DFT results

When the (010) surface of SnGe4STe4 [Cm] (6.3 Å film) is calculated with WC, the theoretical band gap is 0.65 eV. When a neutral Sb monovacancy (next to 1 Al and 3 Ga) in Al3Ga2PSb4 [Cm] (pure-element reservoirs, 30-atom supercell) is calculated with PBEsol, the formation energy is 2.71 eV. When a neutral Se-on-W antisite (site 1 of 3) in MoW3S4Se4 [Pm] (supercell of 24 atoms) is calculated with r²SCANh, the theoretical gap between filled and empty levels is 0.490 eV. We ran r2SCAN on a neutral Bi monovacancy (site 1 of 3) in gamma-platinum dibismuthide (Pt-rich case, periodic cell with 27 atoms) and found that its formation energy is 0.85 eV. When the (111) surface of Cu2O [Pn-3m] (9.8 Å film) is calculated with HSE03, the ionization energy is 5.58 eV. In the lab, it shows an ionisation energy of 5.62 eV (cuprite, simple cubic, (111) face, 300 K, photoemission with 6 eV laser light). We ran HSE06@PBE on ZnMgSe2(11-20) [P3m1] (thickness t = 4.1 Å) and found that its electron affinity is 3.12 eV. We ran r2SCAN on Zr5CN4(100) [C2/m] (thickness t = 14.0 Å) (remark: doubtful: it includes the strain energy of another functional's geometry) and found that its surface energy is 2.68 J/m2. We ran PBE on VTaN2(11-20) [P-6m2] (thickness t = 7.2 Å) and found that its mean distance to the nearest neighbour is 2.038 Å, its distance between the film's outermost nuclei is 5.718 Å and its shortest distance between two atoms is 1.922 Å. When V2AsP [Amm2] is calculated with PBE (remark: doubtful: it includes the strain energy of another functional's geometry), the formation energy is -0.64 eV/atom. We ran MACE-MPA-0 (machine-learned potential) on SnHfSe3S [P1] (remark: doubtful: it relaxed to a cell whose proportions differ from the given one's by over 8%) and found that its transverse speed of sound in a polycrystal is 1.616 km/s and its elastic Debye temperature is 187.2 K. When CoFe3 [Cmmm] is calculated with MACE-MPA-0 (machine-learned potential), the volume is 11.7 Å³/atom. When alpha-cristobalite silicon(IV) oxide(001) (thickness t = 5.2 Å) is calculated with BKS (force field), the surface energy is 3.13 J/m2. In the lab, SiO2 (phase not stated) shows a mean surface energy of 0.2577 J/m² (powder, filler surface in air, sum of dispersion and polar components, gravimetric wetting measurement). We ran LDA on a neutral C monovacancy in Ge7C [C2/m] (C-rich case, periodic cell with 32 atoms) (remark: doubtful: it includes the strain energy of another functional's geometry) and found that its formation energy is -0.85 eV. When SnMgAs2 [R3m] is calculated with SevenNet-l3i5 (machine-learned potential), the elastic constant C44 is 10.78 GPa, the Poisson's ratio (Hill average) is 0.358, the longitudinal speed of sound in a polycrystal is 3.772 km/s, the transverse speed of sound in a polycrystal is 1.773 km/s and the elastic Debye temperature is 194.4 K. When ruthenium diselenide(100) [Pnnm] (thickness t = 4.9 Å) is calculated with PBE, the work function is 4.83 eV. When NbTaTiC3 [P3m1] is calculated with PBE, the density of states within about 0.4 eV of the Fermi level is 0.316 states/eV per atom. When a neutral native Ru interstitial in Ru2LaAs2 [I4/mmm] (supercell of 25 atoms) is calculated with PBEsol, the density of states within about 0.4 eV of the Fermi level is 0.476 states/eV per atom. When PbSnPCl [P2/m] is calculated with PBE (remark: doubtful), the shear modulus (Hill average) is 19.91 GPa, the Young's modulus (Hill average) is 51.42 GPa, the Poisson's ratio (Hill average) is 0.291, the longitudinal speed of sound in a polycrystal is 3.388 km/s, the transverse speed of sound in a polycrystal is 1.839 km/s and the elastic Debye temperature is 202.0 K. We ran optB86b-vdW on the (100) surface of rutile TiO2 [P42/mnm] (6.9 Å film) and found that its theoretical band gap is 2.15 eV. Experiment gives bulk TiO2 (rutile, P42/mnm) a band gap of 3.0 eV (direct). When a nanosheet of cupric selenide [P4/nmm] (3 ML) is calculated with PBEsol+D3(BJ)+SOC, the work function is 5.51 eV. When V2ZrH4 [I41/a] is calculated with optB86b-vdW, the density of states within about 0.4 eV of the Fermi level is 0.507 states/eV per atom. We ran rSCAN on the (110) surface of Cs2NaScF6 [Fm-3m] (6.1 Å film) and found that its electron affinity is 1.29 eV. We ran SevenNet-l3i5 (machine-learned potential) on As substituting for Se (site 1 of 3) in Mg4TeSe3 [R3m] (under -3% of biaxial strain in the (0001) plane (on the ordered crystal's own axes), 1 in 12) and found that its substitution energy is 1.84 eV. When zinc-blende cadmium monosulfide is calculated with MACE-MPA-0 (machine-learned potential), the volume is 26.3 Å³/atom. Experiment gives it a volume of 24.81 Å³/atom (diffraction).